DFT results

Compound	Symmetry	System	Theory	Remark	Result	measured
AlRh₇	#225	-	OFR2	-	DOS near E_F (about ±0.4 eV) 1.001 states/eV per atom	-
Ti6Al2P	P-62m	neutral Al-on-Ti antisite (14-fold site), 54-atom cell, from the pure elements	LDA	doubtful: it includes the strain energy of another functional's geometry	formation energy 0.24 eV	-
NbBe₃	#166	vanadium substitutional on Nb (16-fold site), 1/12 substitution	AM05	-	DOS near E_F (about ±0.4 eV) 0.336 states/eV per atom	-
ordered Mg₀.₂Cd₀.₈Se	#82	Sb(Se) (next to 4 Cd), 1/15 substitution	LDA	doubtful: the moment doesn't fit the electron count, so bands are partly filled on this k-mesh	total magnetization of the cell 0.642 Bohr magnetons; highest spin moment of any atom 0.123 Bohr magnetons	-
ordered In₀.₂₅Al₀.₇₅P₀.₅As₀.₅	#160	-	MACE-MPA-0+D3(BJ) (machine-learned potential)	-	E_form -0.40 eV atom⁻¹	-
Ni₂CoV₃Si₃	#156	-	SOGGA	-	DOS near E_F (about ±0.2 eV) 0.828 states/eV per atom	-
SiO2	P212121	-	HSEsol	-	calculated widest gap in the density of states around E_F 7.442 eV; calculated occupied-unoccupied gap 7.442 eV	SiO2 (phase not stated): band gap = 9.0 eV (indirect)
Ag₃Ca₄Ge	#166	-	PBEsol	-	DOS near E_F (about ±0.4 eV) 0.439 states/eV per atom	-
YSr₂SbO₆	#148	Hf(Y), Hf doping level: 25%	PBEsol	-	calculated widest gap in the density of states around E_F 3.498 eV; calculated occupied-unoccupied gap 0.000 eV	-
Ag₃Rb₃SbSe₈	#1	pair in the middle configuration	HSE12	-	calculated widest gap in the density of states around E_F 1.507 eV; calculated occupied-unoccupied gap 1.507 eV	-
stannite ZnCu₂GeTe₄	-	Pt(Zn), 1/4 substitution	r²SCAN-L	doubtful: it includes the strain energy of another functional's geometry	ΔE_sub 0.98 eV	-
Pd12AuBi3	P4/mmm	Pt substituting for Pd (site 2 of 5), 1 in 24	r2SCAN	-	a-axis lattice constant 4.065 Å; c lattice constant 16.28 Å; average distance from the dopant site to its 12 nearest neighbors 2.880 Å; volumetric strain based on volume per atom 0.104 %	-
NiTe	#87	-	r2SCAN	-	average volume per atom 20.0 Å3/atom	NiTe (P63/mmc): volume = 18.15 Å³/atom (diffraction)
CoAl3	P42/mnm	neutral Co vacancy, 32-atom cell, Al-rich	r2SCAN	-	formation energy 0.46 eV	-
CaNbGe	I4/mmm	-	vdW-DF2	-	DOS near E_F (about ±0.4 eV) 0.619 states/eV per atom	-
ordered BiSbSe₁.₅Te₁.₅	-	isolated sheet	HSE06	-	IP 5.72 eV	-
c-Hf₃N₄	-	neutral Nᵢ, 28-atom supercell	LDA	-	calculated widest gap in the density of states around E_F 0.939 eV; calculated occupied-unoccupied gap 0.000 eV	undoped Hf3N4 (cubic (c-Hf3N4), I-43d): band gap = 1.8 eV
NiLa₂Ba₂Te₂O₁₂	#148	neutral La(Te), supercell size: 38 atoms, reference: pure elements	r2SCAN	-	formation energy 0.20 eV	-
Al₃Ag₃MoTi	#47	-	EAM (force field)	-	average volume per atom 17.2 Å3/atom	-
AgScY₂	#123	-	HISS	-	calculated bandgap energy 0.00 eV	-
NiPdY₆	#26	Sc(Y) (site 2 of 4), 1/24 substitution	HSE06	-	calculated occupied-unoccupied gap 0.000 eV	-
InNiCoSb	#51	neutral Bᵢ, 32-atom supercell	PBEsol	doubtful	total magnetization of the cell 3.135 Bohr magnetons	-
Zr₃Ge₂SiN₈	#44	neutral Siᵢ, 28-atom supercell	HISS	doubtful: the cells may differ in a second way, such as a distortion that only some of them made, so their differences needn't come from the stated change	calculated widest gap in the density of states around E_F 1.724 eV; calculated occupied-unoccupied gap 1.724 eV	-
CoC₆N₆H₈O₂	#12	-	PBEsol+DMFT	-	largest long-lived d-shell local moment in the paramagnetic state 2.809 Bohr magnetons; largest instantaneous d-electron local moment 2.852 Bohr magnetons	-
MoTa₃As₃P(0 1 0) surface	#8	slab thickness = 6.7 Å	HSE06	-	DOS near E_F (about ±0.2 eV) 0.386 states/eV per atom	-
Ag2HgSnSe2Te2	Fmm2	Bi substituting for Hg, 1 in 4	PBEsol	-	DOS near E_F (about ±0.4 eV) 0.174 states/eV per atom	-
bulk Janus 2H-MoSSe	-	isolated sheet, 1 monolayer	r²SCAN+D3(BJ)	doubtful	CBM depth below vacuum 4.53 eV	-
Ga₂La₅(1 1 0) surface	#72	slab thickness = 14.0 Å	r2SCAN	-	electron work function 2.90 eV	-
GeSb₂Te₄	#160	Ru(Sb) (site 2 of 2), 1/8 substitution	LDA	doubtful	total magnetization of the cell 0.009 Bohr magnetons; highest spin moment of any atom 0.002 Bohr magnetons	-
β-Bi₂Rh	-	-	MVS	-	DOS near E_F (about ±0.4 eV) 0.273 states/eV per atom	-
Na4CdAs2	R-3m	-	PET-MAD-S 1.6 (machine-learned potential)	-	average volume per atom 28.1 Å3/atom	-
IrNiRhAl4	Amm2	-	r2SCAN	-	a-axis lattice constant 4.165 Å; unit-cell edge length b 5.713 Å; c lattice constant 8.384 Å; ρ_calc 7.687 g/cc; mean nearest-neighbour distance 2.509 Å; mean bond length at the Ni site for 12-fold coordination 2.641 Å	-